r²SCAN predicts that NbMoRu6 in P4/mmm (+3% biaxial strain in the (001) plane) has a computed energy band gap of 0.0 eV.

TPSS predicts that Li$_2$SnN$_2$ in P$\bar{3}$m1, no. 164 (+1% uniaxial strain along [0001]) has a computed energy band gap of 1.9 eV.

HSE06 predicts that Pb$_2$ZrTiO$_6$ in Pmm2, no. 25 has a computed energy band gap of 3.7 eV.

HSE06@PBE gives SnS$_2$ in Fd$\bar{3}$m, no. 227 a computed energy band gap of 2.0 eV. When SnS2 (hexagonal, P-3m1) is measured, the band gap is 2.22 eV (300 K).

SCAN gives AgIn in C2/m, no. 12 a computed energy band gap of 0.0 eV.

PBEsol gives a 2D slab of ZrPtS$_2$Se$_2$ (+3.2% biaxial strain in its plane) a computed energy band gap of 0.8 eV.

PBEsol gives TlGeN2 in P63/mmc a computed energy band gap of 0.0 eV.

WC gives In$_2$GaAlN$_4$ in Pm, no. 6 a computed energy band gap of 0.8 eV.

LDA predicts that CsKH$_2$F$_4$ in I422, no. 97 (+2.4% biaxial strain in the (001) plane) has a computed energy band gap of 6.2 eV.

HSE06 gives cubic SrTiO$_3$ in Pm$\bar{3}$m, no. 221 (+1% biaxial strain in the (001) plane) a computed energy band gap of 3.2 eV. In experiments on unstrained SrTiO3 (Pm-3m), the band gap is 3.2 eV (powder, photoelectrochemical photocurrent spectrum).

HSE06@PBE gives delafossite AgAlO2 in R-3m (-2.4% uniaxial strain along [0001]) a computed energy band gap of 3.1 eV. In experiments on unstrained AgAlO2 (R-3m), the optical gap is 3.6 eV (powder, diffuse reflectance).

HSE06@PBE predicts that HfZrO4 in P-4m2 (+3% shear strain between [001] and [110]) has a computed energy band gap of 6.3 eV.